DFT-HSE06 predicts that NaAgHgGeSSe3 (space group P1) (+2% biaxial strain in the (010) plane) (remark: without LO-TO splitting) has a highest Γ-point phonon frequency of 363 cm-1.

DFT-PBEsol predicts that F₆LaW (space group Fm-3m) (remark: without LO-TO splitting) has a highest Γ-point phonon frequency of 551 cm-1.

DFT-HSE06 gives FeNi₆Sb (space group Cmmm) (remark: doubtful; without LO-TO splitting) a highest Γ-point phonon frequency of 279 cm-1.

DFT-r2SCAN gives Al₂AsIn₂N₂P (space group Pmm2) (remark: without LO-TO splitting) a highest Γ-point phonon frequency of 567 cm-1.

rVV10 gives SnTe (space group R-3m) (-0.75% biaxial strain parallel to (0001)) (remark: without LO-TO splitting) a highest Γ-point phonon frequency of 156 cm-1.

DFT-r2SCAN gives CoNi₃ (space group Pm-3m) (same cell size and shape as Ni₃Sn) (remark: doubtful; without LO-TO splitting) a highest Γ-point phonon frequency of 189 cm-1.

DFT-PBEsol gives ordered Si₀.₅Sn₀.₅ (space group Amm2) (remark: without LO-TO splitting) a highest Γ-point phonon frequency of 384 cm-1.

HSE12s gives CaNiSi₂Zn (space group I-4m2) (remark: without LO-TO splitting) a highest Γ-point phonon frequency of 416 cm-1.

rVV10 gives InAl3P3Sb (space group P3m1) (on the lattice of InAl3P3As) (remark: without LO-TO splitting) a highest Γ-point phonon frequency of 467 cm-1.

DFT-HSE06 predicts that BaGe₂Ni₂O₇ (space group I4/mmm) (remark: not the ground state; without LO-TO splitting) has a highest Γ-point phonon frequency of 721 cm-1.

DFT-PBEsol gives rock salt CaO (-0.8% biaxial strain parallel to (111)) (remark: without LO-TO splitting) a highest Γ-point phonon frequency of 282 cm-1. Experiment gives unstrained CaO (Fm-3m) a highest zone-centre phonon of 295 cm⁻¹ (infrared dielectric response).

DFT-r2SCAN predicts that ordered Sn₀.₅Ge₃.₅C (space group I-4m2) (+2% biaxial strain parallel to (100)) (remark: without LO-TO splitting) has a highest Γ-point phonon frequency of 501 cm-1.

PET-OMat-S (machine-learned potential) predicts that Pb₃SSe₂ (space group C2/m) (remark: without LO-TO splitting) has a highest Γ-point phonon frequency of 193 cm-1.

DFT-HSE06 predicts that Pt₂Si₂Y (space group I4/mmm) (remark: without LO-TO splitting) has a highest Γ-point phonon frequency of 441 cm-1.

PET-OMat-S (machine-learned potential) gives Hf4Ga3Si5 (space group Cm) (remark: without LO-TO splitting) a highest Γ-point phonon frequency of 359 cm-1.

DFT-PBEsol gives BaCrO₆SrTa (space group F-43m) (at a pressure of 4 GPa) (remark: not the ground state; without LO-TO splitting) a highest Γ-point phonon frequency of 834 cm-1.

DFT-r2SCAN predicts that ordered InAl₀.₅Ga₀.₅BN₃ (space group P1) (at a pressure of 3 GPa) (remark: without LO-TO splitting) has a highest Γ-point phonon frequency of 1299 cm-1.

HSEsol+SOC gives AlV₂ (space group I4/mmm) (remark: without LO-TO splitting) a highest Γ-point phonon frequency of 363 cm-1.

DFT-HSE06 predicts that CNTa₂ (space group P3m1) (remark: without LO-TO splitting) has a highest Γ-point phonon frequency of 696 cm-1.

DFT-r2SCAN gives ordered Ba₀.₅Sr₀.₂₅Ca₀.₂₅S (space group P2/m) (uniaxial [100] strain of +2.25%) (remark: without LO-TO splitting) a highest Γ-point phonon frequency of 249 cm-1.

PET-MAD-S 1.6 (machine-learned potential) gives AgGaHP (space group P3m1) (remark: without LO-TO splitting) a highest Γ-point phonon frequency of 1414 cm-1.

DFT-r2SCAN gives BaRbSb (space group P6₃/mmc) (remark: without LO-TO splitting) a highest Γ-point phonon frequency of 102 cm-1.

rVV10 gives alpha-MoTe₂ (sheared by +4.5% between the [1-100] and [0001] axes) (remark: without LO-TO splitting) a highest Γ-point phonon frequency of 272 cm-1. Measurements on unstrained MoTe2 (P63/mmc) find a highest zone-centre phonon of 290 cm⁻¹ (micro-Raman).

DFT-PBEsol gives Mn2Ge (space group P63/mmc) (+1.5% shear strain between [0001] and [11-20]) (remark: without LO-TO splitting) a highest Γ-point phonon frequency of 306 cm-1.

DFT-HSE06 predicts that CaPbCdO2Br2 (space group Cm) (remark: without LO-TO splitting) has a highest Γ-point phonon frequency of 500 cm-1.

HISS predicts that Cu₂PtRh (space group Cmmm) (remark: without LO-TO splitting) has a highest Γ-point phonon frequency of 248 cm-1.

DFT-r2SCAN gives ordered Sr₀.₅Ca₀.₅La₂InN (space group I4/mmm) (uniaxial [110] strain of +3.6%) (remark: without LO-TO splitting) a highest Γ-point phonon frequency of 388 cm-1.

DFT-PBEsol gives RbAuS2 (space group Pmmm) (on the lattice of KAuS2) (remark: without LO-TO splitting) a highest Γ-point phonon frequency of 348 cm-1.

SevenNet-l3i5+D3(BJ) (machine-learned potential) predicts that cinnabar (HgS) (space group P3221) (+2.25% shear strain between [0001] and [1-100]) (remark: without LO-TO splitting) has a highest Γ-point phonon frequency of 329 cm-1. When unstrained HgS (P3121) is measured, the highest zone-centre phonon is 342 cm⁻¹ (Raman and infrared spectroscopy).

DFT-PBEsol gives NaLi2P (space group Fm-3m) (remark: without LO-TO splitting) a highest Γ-point phonon frequency of 350 cm-1.

DFT-r2SCAN gives chalcopyrite As₂GeZn (+1.2% biaxial strain parallel to (001)) (remark: without LO-TO splitting) a highest Γ-point phonon frequency of 268 cm-1. In the lab, unstrained As2GeZn (I-42d) shows a highest zone-centre phonon of 276 cm⁻¹ (room-temperature micro-Raman).

DFT-HSE06 predicts that CIr₂ (space group Pnnm) (remark: without LO-TO splitting) has a highest Γ-point phonon frequency of 672 cm-1.